BeZnSeTe (P3m1) by PET-OMat-S+D3(BJ) (machine-learned potential) -> atomic volume 22.2 A^3/atom
zinc blende ZnS (F-43m, no. 216), at 3 GPa by PBEsol+D3 -> atomic volume 18.5 A^3/atom; vs experiment: ZnS (F-43m) at ambient pressure: volume = 19.84 Å³/atom (diffraction)
rhombohedral ordered Ga0.5Al0.5P (R3m, no. 160) by DFT-r2SCAN -> atomic volume 20.4 A^3/atom
rhombohedral potassium yttrium sulfide KYS2 (R-3m, no. 166) by DFT (LDA) -> atomic volume 24.0 A^3/atom; vs experiment: volume = 25.54 Å³/atom (293 K, diffraction)
TaNbC2 (R-3m) by DFT (LDA) -> atomic volume 10.8 A^3/atom
tetragonal yttrium ruthenium germanide YRu2Ge2 (I4/mmm, no. 139) by WC -> atomic volume 17.6 A^3/atom; vs experiment: volume = 17.56 Å³/atom (diffraction)
trigonal gallium aluminum arsenide Ga2AlAs3 (P3m1, no. 156) by PET-OMAD-S (machine-learned potential) -> atomic volume 22.8 A^3/atom
cubic BAs (F-43m) by PET-MAD-S 1.6 (machine-learned potential) -> atomic volume 13.7 A^3/atom; vs experiment: volume = 13.63 Å³/atom (diffraction)
Cu (Fm-3m), +0.75% biaxial strain in the (001) plane by GFN1-xTB (tight binding) -> atomic volume 14.0 A^3/atom; vs experiment: unstrained Cu (Fm-3m): volume = 11.81 Å³/atom (diffraction)
β-Sn (I41/amd), +4.5% biaxial strain in the (001) plane by DFT-PBEsol -> atomic volume 28.6 A^3/atom; vs experiment: unstrained Sn (I41/amd): volume = 27.06 Å³/atom (298 K, diffraction)
trigonal niobium titanium carbide Nb2TiC3 (P-3m1, no. 164) by SevenNet-0 (machine-learned potential) -> atomic volume 11.0 A^3/atom
ceria (CeO2) (Fm-3m, no. 225), at 5 GPa by PET-OMat-S (machine-learned potential) -> atomic volume 13.2 A^3/atom; vs experiment: CeO2 (Fm-3m) at ambient pressure: volume = 13.19 Å³/atom (295 K, diffraction)
rhombohedral HfSiC2 (R3m, no. 160), -0.5% biaxial strain in the (0001) plane by DFT-PBEsol -> atomic volume 12.9 A^3/atom
TaPt2Al (P4/mmm) by MACE-MPA-0 (machine-learned potential) -> atomic volume 15.3 A^3/atom
trigonal Ag-Cu-Al compound AgCuAl2 (P3m1, no. 156) by PET-MAD-S 1.6 (machine-learned potential) -> atomic volume 15.1 A^3/atom
wurtzite CdSe (P63mc) by PBE+D3(BJ) -> atomic volume 28.9 A^3/atom; vs experiment: volume = 28.05 Å³/atom (diffraction)
cubic Li-Ir-Al compound LiIrAl2 (Fm-3m, no. 225) by PET-OMAD-S (machine-learned potential) -> atomic volume 13.4 A^3/atom; vs experiment: volume = 13.54 Å³/atom (diffraction)
rock-salt TaC (Fm-3m), at 16 GPa by DFT-r2SCAN -> atomic volume 10.6 A^3/atom; vs experiment: TaC (Fm-3m) at ambient pressure: volume = 11.04 Å³/atom (diffraction)
zinc-blende BeS (F-43m), at 12 GPa by PET-OMAD-S (machine-learned potential) -> atomic volume 12.8 A^3/atom
CdCl2-type CdBr2 (R-3m, no. 166), -1.2% biaxial strain in the (0001) plane by rev-vdW-DF2 -> atomic volume 28.7 A^3/atom
vacancy-ordered double perovskite Cs2PtBr6 by DFT-r2SCAN -> atomic volume 35.0 A^3/atom
omega-Ti by DFT-r2SCAN -> atomic volume 17.0 A^3/atom; vs experiment: Ti (P63/mmc): volume = 17.64 Å³/atom (diffraction)
zircon-type LuVO4, at 9 GPa by PET-OMAD-S (machine-learned potential) -> atomic volume 12.0 A^3/atom; vs experiment: LuVO4 (I41/amd) at ambient pressure: volume = 12.80 Å³/atom (298 K, diffraction)
AlB2-type YB2 (P6/mmm, no. 191) by DFT-PBE -> atomic volume 12.1 A^3/atom; vs experiment: volume = 12.12 Å³/atom (diffraction)
silver subfluoride (Ag2F) (P-3m1) by DFT (LDA) -> atomic volume 13.6 A^3/atom; vs experiment: volume = 14.56 Å³/atom (diffraction)
tetragonal B2NP (P-4m2, no. 115), -0.5% uniaxial strain along [001] by DFT-r2SCAN -> atomic volume 8.7 A^3/atom
tetragonal yttrium palladium silicide YPd2Si2 (I4/mmm, no. 139) by PBEsol+SOC -> atomic volume 16.6 A^3/atom
trigonal Mg-Lu-Sc compound Mg3LuSc2 (P-3m1, no. 164) by DFT-PBEsol -> atomic volume 23.4 A^3/atom
FeAs2 (Pnnm), +1.5% uniaxial strain along [100] by PET-MAD-S 1.6 (machine-learned potential) -> atomic volume 15.1 A^3/atom; vs experiment: unstrained FeAs2 (Pnnm): volume = 15.24 Å³/atom (diffraction)
cubic nickel silicide Ni3Si (Pm-3m, no. 221), -2.4% uniaxial strain along [110] by DFT-PBE -> atomic volume 10.6 A^3/atom
tetragonal tantalum phosphide TaP (I41md, no. 109), at 4 GPa by DFT-PBE -> atomic volume 15.6 A^3/atom
β-cristobalite SiO2 (I-42d, no. 122) by PBE+D3(BJ) -> atomic volume 13.5 A^3/atom; vs experiment: SiO2 (P3121): volume = 12.56 Å³/atom (diffraction)